Calculations on AlCuP4Si2 (I-4, no. 82) with HSE06 yield a calculated direct gap Eg^dir of 1.66 eV, a crystallographic density Dx of 3.04 g/cm3 and a formation energy with respect to competing phases of -11 meV per atom.
Calculations on TcRu (Pmma) with r2SCAN yield a compression modulus of 332 GPa.
Calculations on NbP8Si4Ta (Pm, no. 6) with r²SCAN+D4 yield a volume of 19.3 Å3/atom.
Calculations on La2P2S2Si (Imma, no. 74) with r2SCAN yield a shear modulus G of 28 GPa and a modulus of elasticity in tension of 76 GPa.
Measurements on NNb (P-6m2) find a volume of 10.44 Å³/atom (diffraction). With r2SCAN, we obtain for WC-type NNb (P-6m2, no. 187) a volume of 10.9 Å3/atom.
Calculations on Ag2NbSbO6 (R-3) with r2SCAN yield a volume of 12.0 Å3/atom.
Calculations on FeTeTi (F-43m, no. 216) with r²SCAN+rVV10 yield a volume of 16.5 Å3/atom.
With r2SCAN, we obtain for the (201) Al4BeTe7 surface (C2, no. 5) a surface energy per unit area of 0.38 J m⁻².
With HSE06 with spin-orbit coupling where it matters, over all directions, we obtain for Sr2PdO3 (Immm) an effective mass of electrons of 0.50 m₀.
Calculations on the (10-10) GePb3Tm5 surface (P63/mcm, no. 193) with PBEsol yield a surface energy per unit area of 1.08 J m⁻².
With r2SCAN, we obtain for Na4O5Po (P-1, no. 2) a volume of 12.8 Å3/atom.
Calculations on GeLiN4TaZn (I-4, no. 82) (gap: HSE06, wavelength: 589, thickness: 500) with an independent-particle absorption spectrum (r²SCAN, shifted to HSE06's gap) yield a calculated absorption onset offset E_onset − Eg of 0.22 eV, a n(589 nm) of 2.41 and a birefringence at 589 nm of 0.135.
Calculations on Ir4KO8 (I4/m, no. 87) with PBEsol yield a formation energy per atom of -0.91 eV/atom.
Calculations on Ca2Co3N3Sr (P42/mmc, no. 131) with HSE06 yield a calculated band gap Eg of 0.68 eV.
With r2SCAN, we obtain for Al6HfTa (I4mm, no. 107) a volume of 16.2 Å3/atom.
With r²SCAN+U, we obtain for Li6Mg3CrSi2O12 (P1) (remark: the magnetic order is undecided) a magnetic moment per atom of 0.08 Bohr magnetons per atom.
Calculations on CoMn4Ni3 (Im-3m, no. 229) with r2SCAN yield a magnetic moment per atom of 2.37 Bohr magnetons per atom.
With r2SCAN, we obtain for CrNdS3 (Pnma, no. 62) (remark: 4f levels left out) a calculated band gap Eg of 0.62 eV.
Calculations on TiWO2 (Pmn21) with r2SCAN yield a formation energy per atom of -2.26 eV/atom.
Calculations on N3YZr2 (P-3m1, no. 164) (spin-orbit: if heavy) with r²SCAN with the coupling to phonons yield a γ (r2SCAN, with SOC correction if any) of 5.89 mJ/(mol K²).
With r2SCAN, we obtain for AlLi2Mg12O16Sc (Pmmm, no. 47) a clamped-ion permittivity ε∞ computed with the r2SCAN functional of 3.10.
With r2SCAN, we obtain for the (100) Ag2O3Si surface (Cmc21, no. 36) an ionization energy of 5.93 eV.
With r2SCAN, we obtain for Dy3Ge4La2 (P21/c, no. 14) a crystallographic density Dx of 7.54 g/cm3, a formation energy with respect to competing phases of -23 meV per atom and a density of states at the Fermi level of 0.49 per eV per atom.
Calculations on BeB2O4 (Pna21) with r2SCAN yield a crystallographic density Dx of 3.20 g/cm3, a formation energy with respect to competing phases of 38 meV per atom and a cohesive energy of 6.60 eV/atom.
Calculations on Au3InO6 (R-3m) (temperature: 300, mass of: In, mass: 300.0) with Boltzmann equation in r²SCAN+rVV10, with In's mass set to 300 yield a κl,avg (300 K, BTE, r2SCAN, mass of one element modified) of 18.08 W m-1 K-1, a largest eigenvalue of κ_lat (r2SCAN, phonon BTE, T = 300 K, one element's mass altered) of 26.33 W m-1 K-1, a lattice thermal conductivity along the least conductive direction at 300 K (BTE, r2SCAN, one element's atomic mass modified) of 1.56 W m-1 K-1, a r2SCAN-BTE phonon thermal conductivity anisotropy factor (highest/lowest direction) at 300 K after changing the atomic mass of one element of 16.86, a κ_lat (avg., isotopically pure, 300 K, r2SCAN-BTE, mass of one element modified) of 18.11 W m-1 K-1 and an average phonon linewidth-to-frequency ratio at 300 K from the r2SCAN Boltzmann transport equation with the mass of one element modified of 0.67 %.
Calculations on AcAl3Mg (I-4m2, no. 119) with r2SCAN yield a shear modulus G of 43 GPa and a modulus of elasticity in tension of 104 GPa.
Calculations on the (001) ordered Sn0.25Ge0.25Si0.5 surface (I-42d, no. 122) with r2SCAN yield a surface energy per unit area of 1.10 J m⁻².
Calculations on CuO4Pd3 (C2221, no. 20) (temperature: 300) with Boltzmann equation in PET-MAD, on a structure that the potential relaxed and DFT didn't yield a coherence (tunnelling) conductivity normalised to total κL at 300 K (BTE, MLIP force constants) of 2.11 %, a τ_4ph⁻¹/τ_tot⁻¹ for heat-carrying phonons at T = 300 K (machine-learned potential, Boltzmann equation) of 8.4 %, a mean free path above which phonons carry half of the heat at 300 K (Boltzmann transport, machine-learned potential) of 120.1 nm, an a-axis lattice thermal conductivity at 300 K (BTE, machine-learned potential) of 31.05 W m-1 K-1, a MLIP-based phonon thermal conductivity in the b direction at 300 K from Boltzmann transport theory of 29.53 W m-1 K-1 and a lattice thermal conductivity κL in the c direction at 300 K from the phonon BTE with a machine learning interatomic potential of 35.37 W m-1 K-1.
With r²SCAN, from the elastic constants, we obtain for Ba2O9Re2 (Pnma, no. 62) a compressional wave speed in the polycrystal of 2.94 km s⁻¹, a transverse elastic wave velocity vt of the polycrystalline material of 1.61 km s⁻¹ and a θD from the elastic constants Cij of 205 K.
With anisotropic Eliashberg theory in r²SCAN, we obtain for NdSb2 (Cmce, no. 64) a r2SCAN superconducting critical temperature from the anisotropic Eliashberg equations of 0.6 K.
Calculations on LiLu2Mg2AsS4 (C2/m) with r2SCAN yield a formation energy per atom of -1.78 eV/atom.
With r²SCAN+rVV10, we obtain for ordered Mg0.5Zn0.5Te (I-42d, no. 122) a volume of 30.7 Å3/atom.